Simulation summary

The (111) surface of Zr in Fm-3m (12.9 Å film) was studied in PET-MAD-S 1.6 (machine-learned potential), where its surface energy per unit area equals 1.72 J m⁻². In experiments on Zr (α (hcp), P63/mmc), the mean surface energy is 1.9 J/m². Within HSEsol, Al4GaIn2O12Sc in P1 is found to have a calculated band gap Eg of 4.86 eV. Within r2SCAN meta-GGA, a (10-10)-oriented surface of magnesium monosulfide (MgS) in P63mc (t_film = 3.5 Å) is found to have a VBM depth below vacuum of 6.39 eV. CaF2-type AuIn2 was studied in DFT (PBE), where its volume equals 24.9 Å3/atom. Experiment gives it a volume of 22.91 Å³/atom (diffraction). A (0001)-oriented surface of corundum-type diindium trioxide (t_film = 7.2 Å) was studied in MACE-MPA-0 (machine-learned potential), where its surface energy per unit area equals 1.07 J m⁻². Within vdW-DF-cx, a Cl substitutional on Se (Cl_Se) (site 1 of 3) in Bi2S3Sb2Se3 in Cm (substituted fraction x = 1/9) (remark: doubtful: it includes the strain energy of another functional's geometry) is found to have a ΔE_sub of -0.25 eV. Au2CsSc3Te6 in C2/m was studied in PET-OMat-S (machine-learned potential), where its volume equals 31.7 Å3/atom. Within revPBE, a neutral Si vacancy defect (Vac_Si) (next to 2 C) in CGe2Si3 in Cm (pure-element reservoirs, 30-atom supercell) (remark: doubtful: it includes the strain energy of another functional's geometry) is found to have an E_form of 1.59 eV. A (110)-oriented surface of R-diniobium pentoxide in C2/m (t_film = 7.3 Å) was studied in r2SCAN meta-GGA, where its surface energy per unit area equals 0.69 J m⁻². Within HSE06@PBE, a (010)-oriented surface of LiNaSb2Se4 in Cm (t_film = 5.7 Å) is found to have an electron affinity χ of 4.11 eV. A Mn substitutional (Mn_Ti) in face-centered cubic titanium (substituted fraction x = 1/27) was studied in optB86b-vdW (remark: doubtful: it includes the strain energy of another functional's geometry), where its ΔE_sub equals 0.36 eV. A (110) thin film of caesium iodide (CsI) (t ≈ 11 Å, outermost Cs atoms replaced with Rb) was studied in HSEsol, where its calculated minimum vertical band gap equals 4.274 eV. A neutral S vacancy (site 2 of 3) in Cd5S3Se2 in R3m (30-atom cell, from the pure elements) was studied in DFT (PBE), where its E_form equals 2.67 eV. A (0001)-oriented surface of ReRu3 in P63/mmc (t_film = 6.5 Å) was studied in r2SCAN meta-GGA, where its DOS within ~0.2 eV of EF equals 0.696 states/eV per atom. A (100)-oriented surface of NiPdSi2 in P21 (t_film = 13.5 Å) was studied in DFT-LDA, where its work function Φ equals 5.01 eV. Within MACE-MPA-0 (machine-learned potential), a (001)-oriented surface of Cr2MoSi6 in C222 (t_film = 12.9 Å) is found to have a surface energy per unit area of 1.69 J m⁻². Within DFT-LDA, the (100) surface of BaCuTeF in P4/nmm (6.5 Å film) is found to have a calculated band gap Eg of 0.76 eV. Measurements on bulk BaCuTeF (P4/nmm) find a band gap of 2.3 eV (298 K, bulk sample). Within MACE-MPA-0+D3(BJ) (machine-learned potential), magnesium monoxide (MgO) is found to have a volume of 9.3 Å3/atom. As measured, it has a volume of 9.34 Å³/atom (296 K, diffraction). HfZrMo2C4 in C2/m was studied in DFT (PBEsol), where its volume equals 11.1 Å3/atom. Within DFT (PBEsol), a neutral Ca vacancy in CaTaFe4 in F-43m (24-atom cell) is found to have a DOS within ~0.4 eV of EF of 0.913 states/eV per atom, a spin polarization near the Fermi level of -3.25 %, a M_tot per cell of 21.84 μ_B and a highest spin moment of any atom of 1.935 μ_B. A Si substitutional on Al (Si_Al) (next to 4 As) in Al5As2P3 in I-4m2 (substituted fraction x = 1/25) was studied in PET-MAD-S 1.6+D3(BJ) (machine-learned potential), where its ΔE_sub equals 0.93 eV. SSeZn2 in Pmn21 was studied in HSE06 hybrid DFT, where its calculated minimum vertical band gap equals 2.828 eV. Within DFT (PBE), a neutral Cu interstitial (Cu_i) in C2Na2Pt in P-3m1 (30-atom supercell) is found to have a calculated E_gap (HOMO-LUMO) of 0.000 eV. A (010)-oriented surface of C2PtSi2Sn in Imm2 (t_film = 8.1 Å) was studied in CHGNet 0.3.0 (machine-learned potential), where its surface energy per unit area equals 1.17 J m⁻². A (010) thin film of nickel monosilicide (NiSi) (with a thickness of about 8 Å) was studied in DFT (PBEsol), where its DOS within ~0.2 eV of EF equals 0.298 states/eV per atom. Within MACE-MPA-0 (machine-learned potential), C2GeO6 in C222 is found to have a formation energy per atom of -1.07 eV/atom. N4Nb3V in P-6m2 was studied in DFT (PBEsol), where its volume equals 9.9 Å3/atom. Within DFT (PBEsol), a (110)-oriented surface of CsCl-type caesium bromide (t_film = 15.0 Å) is found to have a calculated minimum vertical band gap of 3.986 eV. Experimentally, bulk CsBr (CsCl type, Pm-3m) has a band gap of 7.3 eV (mostly low-temperature values). Within RPBE+D3, a sheet of 1T-SnSe2 in P-3m1 (2 layers) is found to have a VBM depth below vacuum of 6.05 eV. The (11-20) surface of Al2PSb in P3m1 (6.1 Å film) was studied in DFT (PBEsol), where its surface energy per unit area equals 0.63 J m⁻². A neutral Al vacancy defect (Vac_Al) (12-fold site) in Al8Cr4Th in I4/mmm (pure-element reservoirs, 26-atom supercell) was studied in DFT (PBEsol), where its E_form equals 2.87 eV. Within PBE0@PBE, the (0001) surface of β-Ge3N4 in P63/m (7.7 Å film) is found to have an electron affinity χ of 4.36 eV.